Calculated properties

Formula & Space group & System & expt. & Theory & Remark & Result \\
\hline
TaN & I41md & - & - & PBEsol on HSE06 bands with spin–orbit coupling & - & isotropic average of the electron mobility at room temperature 587.5 cm2/V·s; electron mobility in the ab plane at room temperature 593.6 cm2/V·s; 300 K electron mobility along the crystallographic c-axis 575.2 cm2/V·s; mean electron mobility in the plane of strain at room temperature 593.6 cm2/V·s; μ$_{e}$ at room temperature (⊥ strained plane) 575.2 cm2/V·s; μ$_{h}$ (300 K, directional average) 4962 cm2/V·s \\
Pd2AgGa2 & P-3m1 & - & - & LDA (VWN) & - & density of states N(E) averaged over approximately E$_{F}$ ± 0.2 eV 0.361 states/eV per atom \\
Sr$_{2}$InTaO$_{6}$ & C2/m, monoclinic & - & Sr2InTaO6 (P21/c): band gap = 3.84 eV (powder, diffuse reflectance) & WC & - & calculated band gap E$_{g}$ 4.02 eV \\
TaNb$_{2}$Mn$_{3}$ & P4/mmm, tetragonal & - & - & MS-PBEl & - & density of states N(E) averaged over approximately E$_{F}$ ± 0.2 eV 0.316 states/eV per atom \\
MoCoSi & P$\bar{6}$2m, hexagonal & - & - & SCAN & doubtful: the average over energy may be far from the value at the Fermi level itself, and can even change the other way & density of states N(E) averaged over approximately E$_{F}$ ± 0.2 eV 0.835 states/eV per atom \\
Ba$_{2}$Au$_{2}$Ag$_{2}$SnGe$_{3}$ & C2, monoclinic & - & - & PET-OMat-S (machine-learned potential) & - & θ$_{D}$ from elastic constants 199.4 K \\
PrIrPt & Imma, orthorhombic & -3% uniaxial deformation along [100] & - & r²SCAN & - & calculated band gap E$_{g}$ 0.00 eV \\
Zr$_{3}$TiAu$_{4}$Al$_{4}$ & C2/m, monoclinic & - & - & PBEsol+SOC & - & magnetic moment per atom 0.07 Bohr magnetons per atom \\
MgCdPb4S2Se4 & Cm & - & - & r²SCAN & - & volume 28.0 Å^3/atom \\
MgSnAs2 & Pna21 & - & - & PET-MAD-S 1.6 (machine-learned potential) & - & lowest optical-branch frequency at the BZ center (negative for an imaginary mode) 47.08 cm-1 \\
Ca$_{3}$VO$_{4}$ & Cmmm, orthorhombic & - & - & r2SCAN-L & not the ground state & magnetic moment per atom 0.38 Bohr magnetons per atom \\
IrAl$_{2}$ & Fm$\bar{3}$m, cubic & - & - & r²SCAN & - & dimensionless electron–phonon coupling λ$_{el}$-ph 0.470; electronic mean free path at room temperature 11.69 nm \\
Ni$_{2}$InF$_{8}$ & C2/m, monoclinic & constrained to the Pd$_{2}$InF$_{8}$ lattice & - & r2SCAN+rVV10 & - & density of states N(E) averaged over approximately E$_{F}$ ± 0.4 eV 0.285 states/eV per atom; spin polarisation of the electronic states near the Fermi level -82.81 %; maximum local spin moment 1.988 Bohr magnetons \\
Ga$_{2}$InAsS$_{3}$ & Cm, monoclinic & - & - & r2SCAN+rVV10 & - & calculated direct band gap 1.017 eV \\
CsPbO6I & P312 & - & - & GGA-PBEsol & doubtful & harmonic mean of the directional hole effective masses 4.829 mₑ \\
Ti$_{4}$CN$_{3}$ & Cmmm, orthorhombic & - & - & HSE & doubtful: it includes the strain energy of another functional's geometry & ΔH$_{f}$ -1.69 eV per atom \\